First-principles data

We ran r²SCAN+D3(BJ)-ATM on ZrWSn2S8 (C2/m) and found that its volume per atom is 23.0 A^3/atom.

We ran r²SCAN+D3(BJ) on 2H-stannic sulfide (+0.75% shear deformation between [0001] and [11-20]) and found that its E_strain is 0.037 meV per atom and its shear component of the stress tensor is 0.070 GPa.

When KRbH2I4 (I422) is calculated with MACE-MPA-0 (machine-learned potential), the volume per atom is 38.0 A^3/atom.

We ran LDA on Mg3CdO4 (P-43m) and found that its directional harmonic mean hole mass ⟨1/m_h*⟩⁻¹ is 1.460 m_e.

When BaRhAu2 (R-3m) is calculated with LDA, the E_form is -0.29 eV atom⁻¹.

We ran HSE06 on Mg3CuAl3Si2 (P-62m) and found that its calculated bandgap energy is 0.00 eV.

When SrPbC4N4S4 (C2) is calculated with r2SCAN, the calculated bandgap energy is 3.24 eV.

We ran HSE06 on Sr2AgGa (Fm-3m) and found that its near-Fermi-level density of states (DOS, window half-width ≈ 0.2 eV) is 0.652 states/eV per atom and its mean Fermi velocity ⟨v_F⟩ is 5.372 10⁵ m/s.

We ran r2SCAN on Zr2AuCd (P4mm) and found that its in-plane ρ_0 × λ (⊥ c) is 18.02 10⁻¹⁶ Ω m² and its ρλ along the c-axis is 65.38 10⁻¹⁶ Ω m².

When PtNiSi (P3m1) (under uniaxial strain of +3.6% in the [1-100] direction) is calculated with vdW-DF-C09 (remark: doubtful: it relaxed to a cell whose proportions differ from the given one's by over 8%), the volume per atom is 13.2 A^3/atom.

When CIN (R3m) (P = 1 GPa) is calculated with HSE06+BSE, the E_b (lowest direct exciton) is 1.642 eV, the lowest dipole-allowed exciton energy is 4.070 eV and the refractive index n at 589 nm with electron-hole interaction is 2.065.

We ran vdW-DF-C09 on Cu2Ga2S3Se (Cm) and found that its calculated bandgap energy is 0.21 eV. Experiment gives CuGaS1.5Se0.5 (alloy, I-42d) a band gap of 2.29 eV (experimental value quoted from Samanta).

We ran HSE06 on chalcopyrite ZnSnN2 (I-42d) and found that its volume per atom is 13.5 A^3/atom.

When LiSrZnF6 (P312) (under biaxial strain of -0.75% in the (0001) plane) is calculated with PBEsol, the near-Fermi-level density of states (DOS, window half-width ≈ 0.2 eV) is 1.038 states/eV per atom, the E_strain is 0.346 meV per atom and the half-trace of the in-plane stress tensor (compression negative) is -0.617 GPa.

We ran PET-MAD-S 1.6+D3(BJ) (machine-learned potential) on Ba2ZrSnO6 (Fm-3m) (at 2 GPa) and found that its mean phonon thermal conductivity κ_ph at a temperature of 300 K is 10.72 W m⁻¹ K⁻¹ and its average κ_L at 300 K (isotopically pure) is 10.88 W m⁻¹ K⁻¹.

We ran PBEsol on BeZnGe2N4 (I-4) (at 3 GPa) and found that its volume per atom is 10.1 A^3/atom.

We ran PBEsol on Sr4Mn4Sn3Ge (I4mm) (remark: not the ground state) and found that its near-Fermi-level density of states (DOS, window half-width ≈ 0.4 eV) is 0.832 states/eV per atom, its spin polarization P close to the Fermi level is -21.02 %, its polycrystalline shear modulus in the Voigt-Reuss-Hill approximation is 23.73 GPa, its VRH Young's modulus is 59.73 GPa, its Γ-point frequency of the computational cell's topmost phonon branch is 215.2 cm^-1 and its largest single-site spin moment (m_max) is 3.467 μ_B.

When Ga2B6N5P3 (P3m1) is calculated with PET-OMat-S (machine-learned potential), the bulk modulus B_0 is 194 GPa.

We ran r²SCAN-L on CuPt4 (I4/m) and found that its volume per atom is 15.0 A^3/atom.

When sodium tetrathioarsenate (Pmn2_1) is calculated with HSE06, the conduction-band effective mass is 0.57 m_e.

When ZnAl4P4S (R3m) is calculated with optB86b-vdW (remark: doubtful: it includes the strain energy of another functional's geometry), the E_form is -0.71 eV atom⁻¹.

When Pb2GeSn (Pmm2) is calculated with r2SCAN, the E_form is 0.17 eV atom⁻¹.

When CdSbP (P3m1) is calculated with r²SCAN+rVV10, the volume per atom is 22.9 A^3/atom.

We ran r²SCAN+D3(BJ)-ATM+SOC on YRhC2 (Amm2) and found that its volume per atom is 13.2 A^3/atom.

We ran r2SCAN on indium titanate (Cmcm) and found that its E_form is -2.34 eV atom⁻¹.

We ran HSE06 on monoclinic aluminum orthoniobate (C2/m) (uniaxial strain ∥ [010]: +3%, transverse dimensions constant) and found that its calculated E_g^dir is 5.244 eV.

When chromium(III) phosphide (I4_1md) is calculated with HSEsol, the calculated bandgap energy is 0.00 eV.

We ran PBEsol on BaMgGa3 (F222) (remark: doubtful: it relaxed to a cell whose proportions differ from the given one's by over 8%) and found that its volume per atom is 23.0 A^3/atom.

We ran PBEsol on CaHe2TiF6 (Fm-3m) and found that its bulk modulus B_0 is 61 GPa.

We ran r2SCAN on NaSbSe2 (R-3m) (+1.5% biaxial (11-20) strain at constant perpendicular cell length) and found that its calculated bandgap energy is 0.88 eV. In experiments on unstrained NaSbSe2 (Fm-3m), the band gap is 1.3 eV (298 K, approximate).

When R-Nb2O5 (C2/m) is calculated with PBEsol (remark: without LO-TO splitting), the highest phonon wavenumber at q = 0 (without LO–TO splitting) is 813 cm^-1. In the lab, Nb2O5 (C2/m) shows a highest zone-centre phonon of 995 cm⁻¹ (N, 298 K).

When EuSrSb2As2 (Pm) is calculated with HSE06 (remark: doubtful: it includes the strain energy of another functional's geometry), the E_form is -0.79 eV atom⁻¹.